Calculated properties

monoclinic Cu2SiS3, pressurized to 10 GPa
functional: AM05
theoretical band gap: 1.59 eV
lab value: Cu2SiS3 (Cc) at ambient pressure: band gap 2.56 eV (powder)

Mo2GaC MAX phase (P63/mmc), -1.6% uniaxial strain along [0001]
functional: MS0
theoretical band gap: 0.00 eV
lab value: unstrained Mo2GaC (MAX phase, P63/mmc): band gap 0 eV (a metal, no gap)

Li7Mn5O12 (No. 10), -2% (100) biaxial strain
functional: PBEsol
theoretical band gap: 0.00 eV

Co2NiAl4 (No. 166)
functional: optPBE-vdW
theoretical band gap: 0.00 eV

3R-tantalum diselenide, pressurized to 4 GPa
functional: HSE06+D3(BJ)
theoretical band gap: 0.00 eV
lab value: TaSe2 (R3m) at ambient pressure: band gap 0 eV (a metal, no gap)

LaGdO3 (lanthanum gadolinium oxide) (No. 13)
functional: HSE06
theoretical band gap: 5.30 eV

AlB2-type tantalum diboride, -1.5% strain applied along the [0001] axis
functional: HSE06
theoretical band gap: 0.00 eV
lab value: unstrained TaB2 (P6/mmm): band gap 0 eV (metallic, no gap)

La2Ir3CuGa4 (P-4m2), +2% biaxial strain in the (110) plane, other dimensions held
functional: HSE06
theoretical band gap: 0.00 eV

ramsdellite-type titanium dioxide, +3% strain along [010], no Poisson relaxation
functional: HSE06
theoretical band gap: 4.04 eV
lab value: unstrained TiO2 (I41/amd): optical gap 3.2 eV (the edge, not the first allowed direct transition, at room temperature, by optical absorption)

NaMgSbCl6 (No. 149)
functional: DD-RSH-CAM
theoretical band gap: 5.22 eV

YTe (yttrium monotelluride) (No. 187)
functional: r2SCAN
theoretical band gap: 0.00 eV
lab value: YTe (Fm-3m): band gap 0 eV (a metal, no gap)

ZnCdTe2 (No. 115), -1.5% strain applied along the [110] axis
functional: HSE06
theoretical band gap: 1.73 eV

C8H10ClNO (No. 2)
functional: GW (G0W0@r²SCAN)
theoretical band gap: 5.48 eV

Cd3Zn5S4Se4 (No. 156), pressurized to 4 GPa
functional: HSE06
theoretical band gap: 1.87 eV

Sn3Hg3Se5Te (No. 156)
functional: M06-SX
theoretical band gap: 0.00 eV

Cu4FeSi2S7 (C2)
functional: HSE06
remark: not the ground state
theoretical band gap: 2.39 eV